First-principles data

crystal & symmetry & system & theory & remark & result & experimental value \\
\hline
Ca3Nb2TiO9 & P-3m1 & - & GAM & - & volume 13 Å3/atom & - \\
TaMo2Si2C5 & P3m1 & - & SevenNet-l3i5 (machine-learned potential) & - & C44 16.70 GPa; ν (Hill average) 0.403; polycrystalline longitudinal sound velocity 6.211 km s⁻¹; transverse acoustic velocity vT in polycrystalline form 2.500 km s⁻¹; Debye temperature (elastic) 367.5 K & - \\
TiTaCo4Pt2 & Pmm2 & - & r2SCAN & doubtful & net spin moment 0.3 μB/atom & - \\
C6H4Br2O2S & Pc & biaxially strained by -1% in the (001) plane & r2SCAN+D3(BJ)-ATM & - & average electron effective mass 1.01 m0 & - \\
AuMgSb & P63/mmc & - & revTPSS & doubtful: it includes the strain energy of another functional's geometry & enthalpy of formation -0.1 eV/atom & - \\
C10H12O8 & P-1 & pressure: 4.5 GPa & MGGAC & doubtful & average electron effective mass 3.83 m0 & - \\
NiCu4Si2S7 & C2 & pressure: 3 GPa & r2SCAN-L & - & net spin moment 0.1 μB/atom & - \\
L12 GaFe3 & - & under uniaxial strain of +1% in the [110] direction & r2SCAN & - & mean density of states in a window of roughly ±0.2 eV centred on EF 0.393 states/eV per atom; average electron speed at the Fermi level 3.634 10⁵ m/s; spin polarization near the Fermi level -40.44 %; largest local magnetic moment (spin contribution) 2.597 Bohr magnetons; ΔE vs. the undeformed cell 0.462 meV per atom; uniaxial stress (tension positive) 1.020 GPa & unstrained GaFe3 (Fm-3m): ordered moment = 1.7 μB (for Fe) \\